crystal; space group; system; experiment; functional; remark; result
Ca₄SrS₅; R3̄m; Br incorporated on the S sublattice (site 2 of 3), on 1 of 15 sublattice sites; -; r²SCAN; -; "length of lattice vector a 4.088 Å; unit-cell parameter c 50.12 Å; average distance from the dopant site to its 6 nearest neighbors 3.031 Å; relative change in volume per atom 0.537 %"
LaKTe₂; R3̄m; neutral interstitial K, 28-site supercell, all Δμ = 0 relative to the elemental phases; -; SevenNet-0 (machine-learned potential); -; energy of formation 0.08 eV
TaNbN2; P-6m2; (11-20) surface, 4.5 Å film; -; PET-OMAD-S (machine-learned potential); -; specific surface energy 2.51 J/m2
wurtzite GaN; P63mc; -; volume = 11.52 Å³/atom (diffraction); GGA-PBE; -; V/N 11.8 A^3/atom
ZrSi₂O₆; C222; -; -; HSE03; -; calculated band-gap energy 6.45 eV
(001) bcc iron surface; Im3̄m; 4.2 Å thin film; work function = 4.67 eV ((001) face); GGA-PBEsol; -; E_vac − EF 3.93 eV
Cu2SnBi; P-6m2; (11-20) surface, 4.2 Å film; -; PBE+D3; -; calculated band-gap energy 0.00 eV
InGa3Se2S2; Pm; -; -; PBE+D3(BJ); -; V/N 24.4 A^3/atom
(100) ε-SnAg₃ surface; -; 7.2 Å thin film; -; GGA-PBEsol; -; E_vac − EF 4.50 eV
LiInO; -; (110)-oriented film, around 9 Å in thickness, indices relative to the ordered structure's axes, outermost In exchanged for Ag; -; GGA-PBE; -; "mean NN distance 2.039 Å; thickness d from the bottommost to the topmost atom 7.307 Å; distance from a substituted site to the nearest host atom in the film 2.259 Å"
MoP; P3m1; -; -; GGA-PBE; -; "length of lattice vector a 3.242 Å; unit-cell parameter c 3.195 Å"
AuBe; P213; (001) surface, 11.6 Å film; -; LDA; -; N(E) within ~0.2 eV of EF 0.216 states/eV per atom
(100) MoTi surface; Cmmm; 7.9 Å thin film; -; GGA-PBE; -; E_vac − EF 3.63 eV
Sc₂BiTiO₆; R3; -; -; r²SCAN; -; net spin moment 0.10 μ_B/atom
(010) Pb₅S₃Se₂ surface; Immm; 6.1 Å thin film; -; GGA-PBEsol; -; calculated minimum direct band gap 1.425 eV
Mo₃WS₆Se₂; P3m1; P incorporated on the S sublattice (site 4 of 6), on 1 of 18 sublattice sites; -; LDA; -; calculated energy separation between the highest filled and lowest empty states 0.000 eV
(010) BiSbSeTe₂ surface; Cm; 4.3 Å thin film; -; GGA-PBEsol; -; "mean NN distance 2.708 Å; height difference between the highest and lowest nuclei in the film 4.456 Å; smallest interatomic separation 2.602 Å"
LaLuF6; P2/m; Hf substituting for La, 1 in 4; -; r²SCAN; doubtful; highest spin magnetic moment among all atomic sites 0.355 μB
AlGa₂As₃; P3m1; Fe incorporated on the Ga sublattice (site 1 of 2), on 1 of 8 sublattice sites; -; LDA; doubtful: the moment doesn't fit the electron count, so bands are partly filled on this k-mesh; "total spin magnetic moment of the cell 3.451 μB; highest spin magnetic moment among all atomic sites 2.749 μB"
Al₄Cu₃LiO₈; C2; Pb incorporated on the Al sublattice (site 1 of 3), on 1 of 8 sublattice sites; -; MACE-MPA-0 (machine-learned potential); -; ΔE_sub 5.18 eV
PdNiGeSi; P21/m; (010) surface, 5.2 Å film; -; GGA-PBEsol; -; E_vac − EF 4.55 eV
BaSrTiSnO6; I-4; -; -; MACE-MPA-0+D3(BJ) (machine-learned potential); doubtful: the cell and its end members may not have kept one structure; ΔH_mix relative to Sr₂TiSnO₆ (I4/m) and Ba₂TiSnO₆ (I4/m) 10.39 meV atom⁻¹
Ba₆LiNaN₂; P6̄m2; -; -; PBE+D3(BJ); -; calculated band-gap energy 0.00 eV
CsCl; -; (110) film, about 8 Å thick, with Ag for the outermost Cs; -; PBE0@PBE; -; calculated band-gap energy 2.79 eV